Volume: calculated and measured

C18H16S2 (P21/c)
- calculated, HSE06+D3(BJ): 9.856 Å³/atom
- calculated, r2SCAN+rVV10: 9.684 Å³/atom
- calculated, SevenNet-l3i5+D3(BJ) (machine-learned potential): 9.896 Å³/atom
- measured: 10.58 Å³/atom (300 K, diffraction)

KAlAs2O7 (P-1)
- calculated, r2SCAN+rVV10: 13.15 Å³/atom
- calculated, r2SCAN meta-GGA: 13.43 Å³/atom
- measured: 13.33 Å³/atom (293 K, diffraction)

FeSnF6 (R-3)
- calculated, DFT (PBE): 15.31 Å³/atom
- calculated, DFT (PBEsol): 14.23 Å³/atom
- calculated, PET-OMat-S (machine-learned potential): 15.14 Å³/atom
- measured: 14.09 Å³/atom (diffraction)

Na3GdMn3O3(AsO4)3 (P63/m)
- calculated, r2SCAN+U: 12.79 Å³/atom
- measured: 12.68 Å³/atom (293 K, diffraction)

Tl2CrO4 (Pnma)
- calculated, r2SCAN meta-GGA: 17.96 Å³/atom
- calculated, r2SCAN+rVV10: 17.22 Å³/atom
- measured: 17.91 Å³/atom (diffraction)
- measured: 17.92 Å³/atom (diffraction)

SrBr2 (Pnma)
- calculated, DFT (PBE): 36.27 Å³/atom
- calculated, HSE06 hybrid DFT: 35.7 Å³/atom
- calculated, DFT-LDA: 31.68 Å³/atom
- measured: 37.65 Å³/atom (diffraction)

C10H10Cl2 (P21)
- calculated, r2SCAN+rVV10: 9.86 Å³/atom
- measured: 10.33 Å³/atom (150 K, diffraction)

K2OsNCl5 (Pnma)
- calculated, r2SCAN+rVV10: 23.74 Å³/atom
- calculated, r2SCAN meta-GGA: 24.96 Å³/atom
- measured: 24.82 Å³/atom (diffraction)
- measured: 24.83 Å³/atom (diffraction)